Computed values

Task: estimate the PBE result for PtRh (R-3m).
Answer: density of states within about 0.2 eV of the Fermi energy 1.657 states/eV per atom and Fermi-surface average of v_F 4.342 10⁵ m/s

Task: estimate the PBEsol result for half-Heusler SnAuMg (F-43m) (+2.4% strain along the [110] axis, no transverse cell relaxation).
Answer: density of states within about 0.2 eV of the Fermi energy 0.349 states/eV per atom, Fermi-surface average of v_F 9.688 10⁵ m/s, elastic strain energy 4.932 meV/atom and applied uniaxial stress (σ > 0 for tension) 2.866 GPa

Q: What does PBEsol give for SnGaCo (I4mm)?
A: The density of states within about 0.2 eV of the Fermi energy is 0.711 states/eV per atom, the Fermi-surface average of v_F is 3.852 10⁵ m/s, the near-E_F spin polarization is -3.52 % and the highest spin moment of any atom is 0.446 μB.

Q: What does PBE+D4 give for Al2B2N3As (R3m) (under 2 GPa pressure)?
A: The density of states within about 0.2 eV of the Fermi energy is 0.096 states/eV per atom.

Task: estimate the PBEsol result for TiZrHf2Si4 (Pm).
Answer: density of states within about 0.2 eV of the Fermi energy 0.267 states/eV per atom

Task: estimate the PBEsol result for Au2Th (P6/mmm) (under 4.5 GPa pressure).
Answer: density of states within about 0.2 eV of the Fermi energy 0.592 states/eV per atom and Fermi-surface average of v_F 5.063 10⁵ m/s

Task: estimate the PBEsol result for rock-salt LaSb (Fm-3m).
Answer: density of states within about 0.2 eV of the Fermi energy 0.153 states/eV per atom, Fermi-surface average of v_F 5.153 10⁵ m/s, polycrystalline shear modulus in the Voigt-Reuss-Hill approximation 31.30 GPa, E_Hill 79.53 GPa, second-order elastic constant C11 145.1 GPa and second-order elastic constant C12 14.06 GPa

Task: estimate the r²SCAN result for ZnCdSn2O4 (P4/mmm).
Answer: density of states within about 0.2 eV of the Fermi energy 0.154 states/eV per atom

Task: estimate the PBEsol result for Ga2Cr3Mo3 (R32) (at the lattice parameters of Mo3Cr3Si2).
Answer: density of states within about 0.2 eV of the Fermi energy 0.590 states/eV per atom

Task: estimate the PW91 result for Al5Rh4Ir (P4/m).
Answer: density of states within about 0.2 eV of the Fermi energy 0.269 states/eV per atom

Q: What does PBE give for NiAs-type FeSe?
A: The density of states within about 0.2 eV of the Fermi energy is 1.097 states/eV per atom, the near-E_F spin polarization is -42.56 %, the highest spin moment of any atom is 2.354 μB, the direction-averaged ω_p is 5.366 eV, the Drude plasma frequency for light polarized in the basal plane is 4.844 eV and the unscreened plasma frequency along c is 6.282 eV.
Measurements on FeSe (P4/nmm) find a plasma energy of 1.36 eV (roughly, in the basal plane, from two Drude terms together, at 8 and 300 K, by infrared and optical reflectance, on a film).

Q: What does PBEsol give for CrTaS4 (Cmmm) (+0.75% uniaxial strain along [010])?
A: The density of states within about 0.2 eV of the Fermi energy is 0.412 states/eV per atom, the near-E_F spin polarization is 41.14 %, the highest spin moment of any atom is 2.408 μB, the elastic strain energy is 0.553 meV/atom and the applied uniaxial stress (σ > 0 for tension) is 1.381 GPa.

Task: estimate the PBEsol result for KLiTa2S6 (Cmmm).
Answer: density of states within about 0.2 eV of the Fermi energy 0.215 states/eV per atom

Q: What does PBE give for Ru3Ta (P63/mmc)?
A: The density of states within about 0.2 eV of the Fermi energy is 1.284 states/eV per atom and the total energy with respect to the Pm-3m structure is 8.12 meV/atom.

Q: What does rev-vdW-DF2 give for 1T-PtSe2 (+2% strain along the [0001] axis, no transverse cell relaxation)?
A: The density of states within about 0.2 eV of the Fermi energy is 0.195 states/eV per atom, the Fermi-surface average of v_F is 3.778 10⁵ m/s, the elastic strain energy is 0.913 meV/atom and the applied uniaxial stress (σ > 0 for tension) is 0.638 GPa.

Q: What does PBE give for NbZrPb2O6 (P4/mmm) (uniaxially strained by +2.4% along [100])?
A: The density of states within about 0.2 eV of the Fermi energy is 0.383 states/eV per atom.

Q: What does PBE+D3(BJ) give for ReSSe (R3m)?
A: The density of states within about 0.2 eV of the Fermi energy is 0.680 states/eV per atom and the Fermi-surface average of v_F is 3.570 10⁵ m/s.

Task: estimate the PBEsol result for Cr2Cu2PAs (P4mm).
Answer: density of states within about 0.2 eV of the Fermi energy 0.485 states/eV per atom, near-E_F spin polarization -0.61 % and highest spin moment of any atom 2.474 μB

Q: What does r2SCAN+rVV10 give for anti-CdI2-type Ti2O (+1% equibiaxial strain in (0001))?
A: The density of states within about 0.2 eV of the Fermi energy is 0.333 states/eV per atom.

Task: estimate the PBEsol result for Au.
Answer: density of states within about 0.2 eV of the Fermi energy 0.284 states/eV per atom, Fermi-surface average of v_F 13.38 10⁵ m/s, polycrystalline shear modulus in the Voigt-Reuss-Hill approximation 23.78 GPa, E_Hill 68.25 GPa, second-order elastic constant C11 193.0 GPa and second-order elastic constant C12 166.5 GPa
Experiment gives it a shear modulus of 27 GPa, a Young's modulus of 79 GPa (fcc), a C11 of 191 GPa (fcc) and a C12 of 162.98 GPa (single crystal, 296.5 K).

Q: What does PBE give for Hf2Zr2CN2 (R3m) (+0.75% biaxial strain in the (0001) plane)?
A: The density of states within about 0.2 eV of the Fermi energy is 0.461 states/eV per atom, the elastic strain energy is 2.001 meV/atom and the mean in-plane stress σ_∥ (positive = tensile) is 2.928 GPa.

Q: What does LAK give for Nb2CS MAX phase (P63/mmc) (remark: doubtful)?
A: The density of states within about 0.2 eV of the Fermi energy is 0.416 states/eV per atom.

Q: What does r2SCAN+rVV10 give for Pd3Bi2AlCl2 (I-4m2)?
A: The density of states within about 0.2 eV of the Fermi energy is 0.293 states/eV per atom.

Task: estimate the PBE result for NiPtGeSi (Pm) (-1.5% equibiaxial strain in (001)).
Answer: density of states within about 0.2 eV of the Fermi energy 0.373 states/eV per atom, elastic strain energy 5.104 meV/atom and mean in-plane stress σ_∥ (positive = tensile) -3.735 GPa

Task: estimate the PBE result for Sn4SiGe5 (Imm2).
Answer: density of states within about 0.2 eV of the Fermi energy 0.102 states/eV per atom

Task: estimate the PBEsol result for an isolated sheet of ReMoTe4.
Answer: density of states within about 0.2 eV of the Fermi energy 0.362 states/eV per atom

Task: estimate the r²SCAN result for PdTiZr2Si4 (Pm) (-3.6% equibiaxial strain in (001)).
Answer: density of states within about 0.2 eV of the Fermi energy 0.463 states/eV per atom

Task: estimate the rVV10 result for PbSi2CGe2 (P3m1) (-0.8% equibiaxial strain in (0001)).
Answer: density of states within about 0.2 eV of the Fermi energy 0.270 states/eV per atom, elastic strain energy 1.371 meV/atom and mean in-plane stress σ_∥ (positive = tensile) -1.315 GPa

Task: estimate the vdW-DF-cx result for NbVS4 (P-6m2) (-2.4% equibiaxial strain in (0001)).
Answer: density of states within about 0.2 eV of the Fermi energy 0.621 states/eV per atom, near-E_F spin polarization -14.50 % and highest spin moment of any atom 0.927 μB

Task: estimate the r²SCAN result for WVSSe3 (P3m1).
Answer: density of states within about 0.2 eV of the Fermi energy 0.079 states/eV per atom, near-E_F spin polarization -50.95 % and highest spin moment of any atom 1.070 μB

Task: estimate the LDA result for Ga3NAs2 (P3m1).
Answer: density of states within about 0.2 eV of the Fermi energy 0.097 states/eV per atom, polycrystalline shear modulus in the Voigt-Reuss-Hill approximation 41.77 GPa, E_Hill 108.2 GPa, second-order elastic constant C11 138.0 GPa, second-order elastic constant C12 65.47 GPa and second-order elastic constant C13 49.78 GPa

Q: What does r2SCAN+rVV10 give for PbGeO2S2 (Cmmm)?
A: The density of states within about 0.2 eV of the Fermi energy is 0.501 states/eV per atom.